Calculated properties

With MACE-MPA-0 (machine-learned potential), we obtain for CoIr2NiSi4 (Pm) a GH of 87.16 GPa, a Hill-averaged Young's modulus of 226.1 GPa, a polycrystalline Poisson's ratio ν (Hill average) of 0.297, a longitudinal sound velocity vl (polycrystalline) of 5.608 km s⁻¹, a polycrystalline transverse sound velocity of 3.014 km s⁻¹ and a Debye temperature (elastic) of 422.9 K. With SevenNet-l3i5+D3(BJ) (machine-learned potential), we obtain for wurtzite CuCl a mean atomic volume of 19 A^3/atom. When it is measured, the volume is 21.25 Å³/atom (diffraction). Calculations on Cu2CdHfO4 (I4mm) with MS2 (remark: doubtful: it includes the strain energy of another functional's geometry) yield an enthalpy of formation of -1.3 eV atom⁻¹. With SevenNet-l3i5 (machine-learned potential), we obtain for Li4NbZn3O8 (R-3m) a GH of 28.86 GPa, a Hill-averaged Young's modulus of 78.44 GPa, a polycrystalline Poisson's ratio ν (Hill average) of 0.359, a longitudinal sound velocity vl (polycrystalline) of 5.301 km s⁻¹, a polycrystalline transverse sound velocity of 2.487 km s⁻¹ and a Debye temperature (elastic) of 388.2 K. With DFT (PBE), we obtain for ordered Cd0.4Zn0.6O (R3m) (-1.5% biaxial strain parallel to (10-10)) a mean atomic volume of 14 A^3/atom. Calculations on PtTe2 (P-3m1) (+2% (10-10) biaxial strain, out-of-plane dimension fixed) with r²SCAN+rVV10 (remark: doubtful) yield an average vF of 5.295 10⁵ m/s. Calculations on In2GaAs2Sb (I4mm) with r²SCAN+SOC (remark: doubtful: it includes the strain energy of another functional's geometry) yield an enthalpy of formation of 0.0 eV atom⁻¹. With DFT (r2SCAN), we obtain for InAl2N3 (Cm) a calculated bandgap of 2.1 eV. Calculations on Fe4Pd2AlBi (R3m) with r²SCAN+rVV10 yield a mean density of states in a window of roughly ±0.2 eV centred on EF of 0.409 states/eV per atom, a spin polarisation near the Fermi level of -20.42 % and a maximum local spin moment of 3.070 μ_B. Calculations on MgHgSeTe (P3m1) with DFT (r2SCAN) yield a mean atomic volume of 31 A^3/atom. Calculations on Pt2SSeTe2 (Pm) with rev-vdW-DF2 yield an enthalpy of formation of -0.3 eV atom⁻¹. Calculations on TiWCo4 (R-3m) with MACE-MPA-0 (machine-learned potential) (remark: without LO-TO splitting) yield a highest-frequency Γ mode without LO–TO splitting of 367 cm-1. Calculations on Pb3ZrTi2O9 (Pmm2) (+2% biaxial strain in the (001) plane, other dimensions held) with DFT (r2SCAN) yield an average nearest-neighbor distance of 2.034 Å, a shortest O–X distance (X in the first shell) of 1.750 Å and a longest O–neighbour distance in the first coordination sphere of 2.166 Å. Calculations on InBi (P4/nmm) with DFT (PBE) yield a mean density of states in a window of roughly ±0.4 eV centred on EF of 0.325 states/eV per atom, an isotropically averaged Drude plasma energy of 4.075 eV, an intraband plasma energy for polarisation parallel to the basal plane of 4.400 eV, a Drude plasma energy ħω_p along the c axis of 3.331 eV, a product of resistivity and electron mean free path, averaged over directions of 27.96 10⁻¹⁶ Ω m² and an in-plane ρ0 × λ (⊥ c) of 25.45 10⁻¹⁶ Ω m². With DFT (PBEsol), we obtain for CoNi6Cu (P4/mmm) (-0.8% strain applied along the [001] axis) a mean atomic volume of 10 A^3/atom. With DFT-LDA, we obtain for HInO2 (Pnnm) a calculated lowest direct band-gap energy E_dir of 2.140 eV. In the lab, HInO2 (Pmn21) shows an optical gap of 3.7 eV (at an unstated temperature, by diffuse reflectance, on a powder).